DFT results

yttrium gallium aluminum nitride (YGaAl2N4) (space group C2/m, monoclinic), -1% uniaxial strain along [100]
functional: r²SCAN
unit-cell edge length a: 10.09 Å
unit-cell edge length b: 3.054 Å
lattice parameter c: 5.351 Å
volumetric mass density: 5.484 g/cc
average distance from each atom to its closest neighbor: 2.048 Å
minimum first-shell distance around Al: 1.971 Å

Pt-Cu-Al compound PtCuAl2 (space group P4mm, tetragonal)
functional: r²SCAN
unit-cell edge length a: 2.802 Å
lattice parameter c: 7.273 Å
volumetric mass density: 9.088 g/cc
average distance from each atom to its closest neighbor: 2.579 Å

ScSe (space group P-3m1), +1% biaxial strain in the (0001) plane
functional: PBE+D3(BJ)
unit-cell edge length a: 3.796 Å
lattice parameter c: 21.13 Å
volumetric mass density: 4.682 g/cc
average distance from each atom to its closest neighbor: 2.661 Å
minimum first-shell distance around Se: 2.595 Å
maximum first-shell Se–neighbour separation r_max: 2.807 Å

LaZn2 (space group Imma), at 2 GPa
functional: r²SCAN
unit-cell edge length a: 4.637 Å
unit-cell edge length b: 7.628 Å
lattice parameter c: 7.185 Å
volumetric mass density: 7.049 g/cc
average distance from each atom to its closest neighbor: 2.746 Å
minimum first-shell distance around Zn: 2.560 Å
expt.: LaZn2 (Imma): a = 4.689, b = 7.638, c = 7.593 Å (diffraction, on the paper's own axes)

ordered MgZr0.5Ti0.5S3 (space group R3, rhombohedral), -3% uniaxial strain along [11-20]
functional: PBE
unit-cell edge length a: 6.363 Å
lattice parameter c: 17.61 Å
volumetric mass density: 3.133 g/cc
average distance from each atom to its closest neighbor: 2.461 Å
minimum first-shell distance around Ti: 2.377 Å
maximum first-shell Ti–neighbour separation r_max: 2.517 Å

magnesium lanthanum oxide (MgLa2O4) (space group I4/mmm, tetragonal), +0.8% uniaxial strain along [110]
functional: PBE
unit-cell edge length a: 3.938 Å
lattice parameter c: 12.55 Å
volumetric mass density: 6.246 g/cc
average distance from each atom to its closest neighbor: 2.145 Å
minimum first-shell distance around La: 2.315 Å
maximum first-shell La–neighbour separation r_max: 2.846 Å

yttrium scandium indium nitride (YScInN3) (space group C2/m, monoclinic), C2/m order with 57% unlike pairs
functional: r²SCAN
unit-cell edge length a: 10.39 Å
unit-cell edge length b: 4.736 Å
lattice parameter c: 6.671 Å
volumetric mass density: 6.200 g/cc
average distance from each atom to its closest neighbor: 2.287 Å
∠(a, c) of the conventional cell: 108.5 degrees

potassium silver fluoride (K2AgF4) (space group C2/m, monoclinic)
functional: PBE
unit-cell edge length a: 12.05 Å
unit-cell edge length b: 3.581 Å
lattice parameter c: 6.690 Å
volumetric mass density: 3.480 g/cc
average distance from each atom to its closest neighbor: 2.341 Å
∠(a, c) of the conventional cell: 120.0 degrees

tungsten niobium vanadium silicide (WNbVSi6) (space group P2, monoclinic)
functional: PBE
unit-cell edge length a: 4.671 Å
unit-cell edge length b: 6.487 Å
lattice parameter c: 4.689 Å
volumetric mass density: 6.665 g/cc
average distance from each atom to its closest neighbor: 2.518 Å
∠(a, c) of the conventional cell: 119.5 degrees

pyrite-type SnO2
functional: PBEsol
unit-cell edge length a: 5.117 Å
volumetric mass density: 7.470 g/cc
average distance from each atom to its closest neighbor: 2.090 Å
expt.: SnO2 (tetragonal, P42/mnm): density = 6.85 g/cm³ (298 K)

Rh
functional: PBEsol
unit-cell edge length a: 3.779 Å
volumetric mass density: 12.66 g/cc
average distance from each atom to its closest neighbor: 2.672 Å
minimum first-shell distance around Rh: 2.672 Å
maximum first-shell Rh–neighbour separation r_max: 2.672 Å
expt.: a = 3.79 Å (fcc), density = 12.4 g/cm³ (fcc, 293 K)

In-Bi compound InBi (space group Immm, orthorhombic), -0.5% uniaxial strain along [100]
functional: PBEsol
unit-cell edge length a: 3.253 Å
unit-cell edge length b: 5.732 Å
lattice parameter c: 6.208 Å
volumetric mass density: 9.291 g/cc
average distance from each atom to its closest neighbor: 3.104 Å
minimum first-shell distance around In: 3.104 Å

lanthanum manganese gold silicide (La2Mn3AuSi4) (space group P-4m2, tetragonal)
functional: LDA
unit-cell edge length a: 4.053 Å
lattice parameter c: 10.17 Å
volumetric mass density: 7.471 g/cc
average distance from each atom to its closest neighbor: 2.538 Å

ordered GaTe0.25Se0.25S0.5 (space group P3m1, trigonal), -1.6% biaxial strain in the (0001) plane
functional: PBE+D3(BJ)
unit-cell edge length a: 3.714 Å
lattice parameter c: 15.97 Å
volumetric mass density: 4.782 g/cc
average distance from each atom to its closest neighbor: 2.437 Å
minimum first-shell distance around Se: 2.467 Å
maximum first-shell Se–neighbour separation r_max: 2.467 Å

Y3TaO7 (space group C2221), -3% biaxial strain in the (001) plane
functional: PBEsol
unit-cell edge length a: 7.242 Å
unit-cell edge length b: 10.12 Å
lattice parameter c: 7.568 Å
volumetric mass density: 6.699 g/cc
average distance from each atom to its closest neighbor: 2.069 Å
minimum first-shell distance around Ta: 1.957 Å
expt.: Y3TaO7 (C2221): a = 7.424, b = 10.476, c = 7.452 Å (diffraction, on the paper's own axes)

ZrGeSi4N8 (space group Pm, monoclinic), -2.4% biaxial strain in the (001) plane
functional: PBE
unit-cell edge length a: 7.732 Å
unit-cell edge length b: 2.957 Å
lattice parameter c: 8.001 Å
volumetric mass density: 3.952 g/cc
average distance from each atom to its closest neighbor: 1.760 Å
minimum first-shell distance around N: 1.703 Å